K2CuGa3Se6 (space group C2/c) by r²SCAN+rVV10 => volume 25.8 Å³/atom; vs lab value: volume = 26.18 Å³/atom (293 K, diffraction)
V6O13 (space group C2/m) by rev-vdW-DF2 => volume 11.4 Å³/atom; vs lab value: volume = 11.49 Å³/atom (diffraction)